Simulation summary

When Lu2ScAlO6 (space group C2/m) (+3% uniaxial strain along [010]) is calculated with HSE06, the average electron effective mass is 0.54 m_e.
We ran r2SCAN+SOC on Heusler GaRu2Ti and found that its near-Fermi-level density of states (DOS, window half-width ≈ 0.2 eV) is 0.822 states/eV per atom.
We ran LDA on HfTe8TiZr2 (space group P2/m, No. 10) (at 8 GPa) and found that its near-Fermi-level density of states (DOS, window half-width ≈ 0.4 eV) is 0.393 states/eV per atom.
We ran HSE06 on Cu3Sc3Se8Si (space group P-4, No. 81) (at the lattice parameters of Cu3Ga3SiSe8) and found that its mean distance to the closest neighbouring atom is 2.369 Å and its average Sc-site bond length (4 nearest neighbors) is 2.527 Å.
We ran HSE06 on Al2NbRh2W (space group Imm2, No. 44) and found that its ΔEf is -0.52 eV per atom.
We ran HSE06+BSE on CuC2N3 (space group Cmcm) (+1.2% shear strain between [001] and [100]) and found that its Eb^exc of the direct-exciton ground state is 0.500 eV, its reflectance at 589 nm is 17.36 % and its refractive index at 589 nm is 2.429.
We ran PET-OMat-S (machine-learned potential) on S8Ta9 (space group P1, No. 1) (remark: without LO-TO splitting) and found that its highest optical phonon frequency at Γ is 368 cm^-1.
When Y2TaNbO8 (space group P2) is calculated with DD-RSH-CAM, the E_onset (α = 10 μm⁻¹) is 6.914 eV, the reflectance at 589 nm is 11.22 %, the refractive index at 589 nm is 2.007, the extinction coefficient at 589 nm is 0.000, the refractive index at 193 nm is 2.486 and the extinction coefficient at 193 nm is 0.001.
When RhSSi (space group P21/c, No. 14) is calculated with PBEsol+DMFT, the long-time d-shell moment in the paramagnet (maximum over sites) is 0.029 Bohr magnetons, the instantaneous d-shell moment (maximum over sites) is 1.201 Bohr magnetons and the quasiparticle mass enhancement is 1.051.
We ran HSE06 on CoHf4Zr (space group P4/mmm, No. 123) and found that its near-Fermi-level density of states (DOS, window half-width ≈ 0.2 eV) is 0.809 states/eV per atom.
When Zr (Im-3m) is measured, the volume is 23.72 Å³/atom (diffraction). When face-centered cubic Zr is calculated with PBEsol, the cell volume per atom is 22.2 A^3/atom.
We ran HSE06 on FeHf2In (space group P4/mmm, No. 123) and found that its softest optical mode frequency at q = 0 (negative if unstable) is 67.72 cm^-1.
When AlAs3BGa (space group Cm, No. 8) is calculated with PBEsol, the ΔEf is -0.15 eV per atom.
When Au3Mg4Ru (space group P4/mmm, No. 123) is calculated with r2SCAN, the cell volume per atom is 16.7 A^3/atom.
We ran rev-vdW-DF2 on H6N4NiO4 (space group C2/m, No. 12) (at 6 GPa) and found that its E_onset (α = 10 μm⁻¹) is 2.340 eV, its reflectance at 589 nm is 18.98 %, its refractive index at 589 nm is 2.475, its extinction coefficient at 589 nm is 0.377, its refractive index at 193 nm is 1.569 and its extinction coefficient at 193 nm is 0.155.
We ran rSCAN on O11SrTa2V2 (space group Cm, No. 8) (remark: doubtful: it includes the strain energy of another functional's geometry) and found that its ΔEf is -2.99 eV per atom.